{"formula": "orthorhombic YSc2N3", "sg": "No. 63", "case": "(001) face, 11.7 Å thick film", "xc": "B3LYP", "ionization energy [eV]": 3.92}
{"formula": "Na6O2BrCl", "sg": "Fm-3m", "case": "neutral Br-on-Cl antisite, 40-atom cell, from the pure elements", "xc": "PBEsol", "formation energy E_f [eV]": 0.18}
{"formula": "Janus SnSSe", "case": "2D form, thickness 1 layer", "xc": "PBE+D3", "remark": "doubtful", "ionization energy [eV]": 6.33}
{"formula": "trigonal GaInN2", "sg": "No. 156", "case": "neutral N self-interstitial (N_{i}), 36-atom supercell, referenced to the pure elements", "xc": "SevenNet-l3i5 (machine-learned potential)", "formation energy E_f [eV]": 2.10}
{"formula": "orthorhombic RhTe2", "sg": "No. 58", "case": "(100) face, 10.8 Å thick film", "xc": "PBEsol", "work function Φ [eV]": 4.65}
{"formula": "PtSTe", "case": "2D form", "xc": "HSE06@PBE", "remark": "doubtful", "ionization energy [eV]": 5.20}
{"formula": "orthorhombic Sn2GeSiO8", "sg": "No. 35", "case": "substitutional Al on the Sn site (Al_{Sn}) (site 2 of 2), 1 in every 4 substituted", "xc": "MACE-MPA-0 (machine-learned potential)", "substitution energy E_sub [eV]": -2.50}
{"formula": "orthorhombic BeHgZn2Te4", "sg": "No. 25", "case": "substitutional As on the Te site (As_{Te}) (next to 2 Be and 2 Hg), 1 in every 16 substituted", "xc": "PBEsol", "cell parameter a [Å]": 4.230, "unit cell dimension b [Å]": 4.221, "cell length c [Å]": 12.28, "average nearest-neighbor distance at the 4-coordinate dopant site [Å]": 2.414, "ΔV/V (per-atom volumes) [%]": -1.793}
{"formula": "AuCu3-type YSn3", "sg": "No. 221", "case": "(111) face, 13.4 Å thick film", "xc": "PBEsol", "surface energy per unit area [J/m²]": 0.55}
{"formula": "hexagonal MoP", "sg": "No. 187", "xc": "PBE", "volume per atom [A^3/atom]": 14.6, "observed": "volume 14.35 Å³/atom (diffraction)"}
{"formula": "chalcopyrite CuGaSe2", "sg": "I-42d", "case": "(110) surface, 3.9 Å film", "xc": "vdW-DF2", "ionization energy [eV]": 5.73}
{"formula": "rhombohedral Hf2N2ClBr", "sg": "No. 160", "case": "neutral Br vacancy (V_{Br}), 24 atoms/cell", "xc": "vdW-DF-C09", "theoretical maximum gap around the Fermi energy [eV]": 1.921, "theoretical energy gap between occupied and unoccupied states [eV]": 0.000}
{"formula": "trigonal In2GaSb3", "sg": "No. 156", "case": "substitutional Cd on the In site (Cd_{In}) (site 1 of 2), 1 in every 8 substituted", "xc": "PBE", "remark": "doubtful: the cell isn't fully relaxed", "mean density of states in a window of roughly ±0.4 eV centred on E_F [states/eV per atom]": 0.167}
{"formula": "trigonal AlGa5As6", "sg": "No. 157", "xc": "PBE+D3(BJ)", "remark": "doubtful: it includes the strain energy of another functional's geometry", "mixing enthalpy with respect to P63mc GaAs and P63mc AlAs [meV/atom]": 1.803}
{"formula": "monoclinic Y6ScGaN8", "sg": "No. 12", "case": "neutral Sc-on-Y antisite (Sc_{Y}) (site 1 of 3), 32 atoms/cell", "xc": "PBEsol", "theoretical maximum gap around the Fermi energy [eV]": 0.305, "theoretical energy gap between occupied and unoccupied states [eV]": 0.305}
{"formula": "tetragonal MgPbO2", "sg": "No. 99", "case": "2D form, 2L", "xc": "HSE06@PBE", "remark": "doubtful", "electron affinity χ [eV]": 2.09}